SnGe2STe2 (Pm), P substituting for S (next to 4 Ge and 2 Sn), 1 in 4 by optB86b-vdW -> calculated largest eigenvalue gap in the neighborhood of the Fermi level 0.388 eV, calculated E_gap (HOMO-LUMO) 0.000 eV
Ge2SiN4 (#141), Ge-site Ga, 1 in 8 by HSE (remark: doubtful) -> calculated largest eigenvalue gap in the neighborhood of the Fermi level 2.046 eV, net μ_spin per cell 0.989 μB
InGa2Al3As6 (Pmm2), Si substituting for In, 1 in 4 by r2SCAN+D4 -> calculated largest eigenvalue gap in the neighborhood of the Fermi level 1.438 eV, calculated E_gap (HOMO-LUMO) 0.000 eV
davemaoite (CaSiO3) (#221) by GGA-PBEsol -> calculated largest eigenvalue gap in the neighborhood of the Fermi level 3.932 eV, calculated E_gap (HOMO-LUMO) 3.932 eV
CaGa4O7 (C2/c), Br substituting for O (site 3 of 4), 1 in 14 by HSE -> calculated largest eigenvalue gap in the neighborhood of the Fermi level 3.813 eV, calculated E_gap (HOMO-LUMO) 0.000 eV
MgZnS2 (#33), neutral Zn antisite on the Mg site, 32-atom cell by r2SCAN+D3(BJ) -> calculated largest eigenvalue gap in the neighborhood of the Fermi level 3.391 eV, calculated E_gap (HOMO-LUMO) 3.391 eV
MgAl2O4 (#141) by RS-DDH -> calculated largest eigenvalue gap in the neighborhood of the Fermi level 8.649 eV, calculated E_gap (HOMO-LUMO) 8.649 eV
Cd2SSe (#25), neutral Se monovacancy (site 2 of 2), 24-atom cell by GGA-PBEsol -> calculated largest eigenvalue gap in the neighborhood of the Fermi level 0.848 eV, calculated E_gap (HOMO-LUMO) 0.848 eV
HfSn3O8 (P2), neutral O vacancy (site 1 of 4), 24-atom cell by LDA -> calculated largest eigenvalue gap in the neighborhood of the Fermi level 1.599 eV, calculated E_gap (HOMO-LUMO) 1.599 eV
Ca2MgS3 (#164) by r²SCAN -> calculated largest eigenvalue gap in the neighborhood of the Fermi level 2.968 eV, calculated E_gap (HOMO-LUMO) 2.968 eV
WSSe (#58), neutral S monovacancy, 24-atom cell by r2SCAN+D3(BJ) -> calculated largest eigenvalue gap in the neighborhood of the Fermi level 0.572 eV, calculated E_gap (HOMO-LUMO) 0.572 eV [measured: WSSe (P3m1): optical gap 1.89 eV (film, 1 layer, 4 K, reflectance contrast and photoluminescence)]
Hg4SiSe6 (#9), neutral Si monovacancy, 44-atom cell by sX-LDA -> calculated largest eigenvalue gap in the neighborhood of the Fermi level 0.632 eV, calculated E_gap (HOMO-LUMO) 0.632 eV
GaAl5As6 (#3), neutral Al monovacancy (site 3 of 3), 24-atom cell by GGA-PBEsol (remark: doubtful: it relaxed to a cell whose proportions differ from the given one's by over 8%) -> calculated largest eigenvalue gap in the neighborhood of the Fermi level 1.055 eV, calculated E_gap (HOMO-LUMO) 0.000 eV
MgCoCrS4 (#74), neutral Co monovacancy, 28-atom cell by MN15 (remark: doubtful) -> calculated largest eigenvalue gap in the neighborhood of the Fermi level 0.578 eV, calculated E_gap (HOMO-LUMO) 0.578 eV
NaLuRuH6 (F-43m) by TASK -> calculated largest eigenvalue gap in the neighborhood of the Fermi level 3.361 eV, calculated E_gap (HOMO-LUMO) 3.361 eV
K3NaZn2Sn2 (#6) by r²SCAN -> calculated largest eigenvalue gap in the neighborhood of the Fermi level 0.294 eV, calculated E_gap (HOMO-LUMO) 0.294 eV